{"formula": "MoSiC2", "sg": "R3m", "case": "(11-20) surface, 4.7 Å film", "xc": "GGA-PBE", "surface energy [J/m2]": 1.80}
{"formula": "graphite (C)", "sg": "P6_3/mmc, No. 194", "case": "freestanding sheet, 4-layer stack", "xc": "DFT-LDA", "cleavage energy [J/m2]": 0.15}
{"formula": "MgZnO2", "sg": "P4/mmm", "case": "La substituting for Mg, 1 in 8", "xc": "SCAN", "calculated widest gap near the Fermi level [eV]": 1.855, "calculated gap between filled and empty levels [eV]": 0.000, "experiment": "MgZnO2 (alloy, P63mc): band gap 4.5 eV (film)"}
{"formula": "SiGe", "sg": "P3m1, No. 156", "case": "(11-20) face, H-terminated 6.0 Å slab", "xc": "GGA-PBE", "distance between the film's outermost nuclei other than H [Å]": 3.922, "shortest distance between two atoms other than H [Å]": 2.352}
{"formula": "Al4Ga4P5As3", "sg": "Cm, No. 8", "case": "As_P^0 center (site 1 of 5), 32 atoms per supercell, pure elements as reference", "xc": "TPSS", "remark": "doubtful: it includes the strain energy of another functional's geometry", "formation energy [eV]": 0.25}
{"formula": "awaruite (FeNi3)", "case": "(111) face, 4.1 Å thick film", "xc": "vdW-DF-C09", "calculated band gap [eV]": 0.00}
{"formula": "VTa2C3", "sg": "Immm, No. 71", "case": "(010) face, 4.4 Å thick film", "xc": "GGA-PBE", "remark": "doubtful: it includes the strain energy of another functional's geometry", "surface energy [J/m2]": 1.63}
{"formula": "Hf2SSeTe2", "sg": "Cm, No. 8", "case": "Se_Te^0 center (site 2 of 2), periodic cell with 36 atoms", "xc": "DFT-LDA", "density of states within about 0.4 eV of the Fermi level [states/eV per atom]": 0.184}
{"formula": "TiZnO3", "sg": "C2/m, No. 12", "xc": "GGA-PBE", "formation energy [eV/atom]": -2.33, "experiment": "TiZnO3 (R-3): formation enthalpy -309.1 kcal/mol (298 K)"}
{"formula": "CdAg3", "sg": "Pm-3m", "xc": "GGA-PBEsol", "volume [Å³/atom]": 17.3}
{"formula": "In3TeSeS", "sg": "Cm, No. 8", "case": "freestanding sheet, 2-layer stack", "xc": "r2SCAN+D3(BJ)-ATM", "remark": "doubtful", "electron affinity [eV]": 4.30}
{"formula": "TaHfSe4", "sg": "C2/m, No. 12", "case": "freestanding sheet, 4-layer stack", "xc": "PBE+D3(BJ)", "work function [eV]": 4.82}
{"formula": "InAl2N3", "sg": "P3m1", "case": "neutral N vacancy (site 1 of 6), 36-atom cell", "xc": "r²SCAN", "calculated widest gap near the Fermi level [eV]": 1.622, "calculated gap between filled and empty levels [eV]": 0.000}
{"formula": "WTiO5", "sg": "Pmn2_1, No. 31", "case": "(100) face, 5.7 Å thick film", "xc": "GGA-PBEsol", "mean distance to the nearest neighbour [Å]": 1.781, "distance between the film's outermost nuclei [Å]": 5.785, "shortest distance between two atoms [Å]": 1.705}
{"formula": "Ir3RhO8", "sg": "Cmmm, No. 65", "case": "Rh_Ir^0 center (site 1 of 2), 24 atoms per supercell, pure elements as reference", "xc": "RPBE", "remark": "doubtful: it includes the strain energy of another functional's geometry", "formation energy [eV]": -0.20}
{"formula": "HgZnSTe", "sg": "P3m1, No. 156", "case": "(11-20) face, 6.5 Å thick film", "xc": "GGA-PBE", "electron affinity [eV]": 4.24}
{"formula": "PdRuGdSi2", "sg": "I-4m2, No. 119", "case": "Si_Pd^0 center, 25 atoms per supercell, pure elements as reference", "xc": "GGA-PBE", "formation energy [eV]": 1.85}
{"formula": "hexagonal CdTe", "sg": "P6_3mc, No. 186", "case": "(11-20) face, 6.9 Å thick film", "xc": "PBEsol+D3", "surface energy [J/m2]": 0.42}
{"formula": "Zr2OsCu", "sg": "P4/mmm", "xc": "WC", "density of states within about 0.2 eV of the Fermi level [states/eV per atom]": 0.805, "mean Fermi velocity [10⁵ m/s]": 3.254}
{"formula": "HgCd4Te5", "sg": "I-4, No. 82", "case": "(100) face, 20.5 Å thick film", "xc": "r2SCAN+D4", "electron affinity [eV]": 4.31}
{"formula": "PdPtGe2", "sg": "Pmn2_1, No. 31", "case": "(100) face, 5.5 Å thick film", "xc": "AM05", "work function [eV]": 4.42}
{"formula": "K2MoO4", "sg": "P-1", "case": "potassium-site rubidium (site 2 of 2), 1 in 8", "xc": "HSE06@PBE", "calculated widest gap near the Fermi level [eV]": 6.144, "calculated gap between filled and empty levels [eV]": 6.144}
{"formula": "MgGeBr6", "sg": "R3, No. 146", "case": "freestanding sheet, 1-layer slab", "xc": "PBE+D3(BJ)", "electron affinity [eV]": 5.51}
{"formula": "Cu2Th", "sg": "P6/mmm, No. 191", "case": "(10-11) face, 10.1 Å thick film", "xc": "DFT-LDA", "remark": "doubtful: it includes the strain energy of another functional's geometry", "surface energy [J/m2]": 1.43}